HSE predicts that a (110)-oriented Ag₂CdSiTe₂Se₂ surface in C2 (half a layer of Cd termination above Se, from the bulk band edges) has an ionisation energy of 5.77 eV. r²SCAN gives an oxygen–silicon divacancy (VO–VSi) in sinoite (disilicon dinitride oxide) an acceptor ionization energy (0/-) of 1.72 eV and a (-/2-) CTL above the VBM of 2.54 eV. Experiment gives SrSnO3 (Pnma) a volume of 13.13 Å³/atom (diffraction). r²SCAN predicts that orthorhombic SrSnO3 in Pnma has a cell volume per atom of 13.3 Å3/atom. r2SCAN with HSE06 band edges predicts that the Cu interstitial (Cuᵢ) in iridium sesquisulfide in Pbcn (growth conditions most conducive to defect formation) has a defect formation energy at the valence band maximum (q = +1) of 1.77 eV and a defect formation energy at the valence band maximum (q = 0) of 3.49 eV. r²SCAN gives a (111)-oriented YScAl₄ surface in F4̄3m (3 Al termination above Sc) a work function of 4.40 eV. HSE predicts that Al on Si's site next to interstitial Si in diamond cubic Si in Fd-3m (remark: Al_Si–Si_i(+1) has rearranged away from the named sites) has a pair binding energy for Al_{Si} (q = -1) + Siᵢ (q = +2) -> (Al_{Si}–Siᵢ) (q = +1) (positive means attraction) of 1.89 eV. DD-RSH-CAM gives Te vacancy in Ba2YGaTe5 in Cmc21 (site 4a at 0 0.5 0.92) (remark: further charges may be stable) a (2+/0) CTL above the VBM of 0.59 eV and a (2+/0) CTL below the CBM of 0.76 eV. r²SCAN predicts that a (001)-oriented NbPtGe surface in Pnma (Nb termination above Ge) has a surface formation energy of 1.87 J/m^2. r2SCAN+rVV10 predicts that a (101)-oriented CuInTeS surface in I2₁2₁2₁ (S termination above In, from the bulk band edges) has an ionisation energy of 5.28 eV. r²SCAN predicts that the (101) surface of HoFe2Ge2 in I4/mmm (ending in Fe over Ge and, on the other side, ending in Ho over Fe) has an averaged surface energy E_surf of 1.68 J/m^2 and a mean tensile surface stress averaged over in-plane directions of -0.2 N/m. r2SCAN+rVV10 with HSE06 band edges gives an In substitutional on Cd (InCd) in MgCdTe₂ in P3m1 (growth conditions most conducive to defect formation) a defect formation energy at the valence band maximum (q = +1) of -0.96 eV and a defect formation energy at the valence band maximum (q = -1) of 2.88 eV. r2SCAN with HSE06 band edges predicts that interstitial Li in Ca3N2 in R-3c has a (+/0) CTL above the VBM of 1.70 eV and a donor ionization energy (+/0) of 0.02 eV.